UFe2Si2 (I4/mmm): calculated and measured properties

Lattice constant c. Calculations give 9.152 Å with DFT-PBEsol. Experiment gives 9.53 Å (ThCr2Si2 type).

Band gap. Calculations give 0.00 eV with DFT-r2SCAN, 0.00 eV with DFT-PBEsol, 0.00 eV with SOGGA, 0.00 eV with DFT-PBE, 0.00 eV with DFT (LDA), 0.00 eV with LDA (VWN), 0.00 eV with TM, 0.00 eV with vdW-DF-cx+SOC and 0.00 eV with PBEsol+SOC. In the lab it is 0 eV (ThCr2Si2 type, a metal, no gap).

Lattice constant a. Calculations give 3.904 Å with DFT-PBEsol. Experiment gives 3.945 Å and 3.951 Å (ThCr2Si2 type).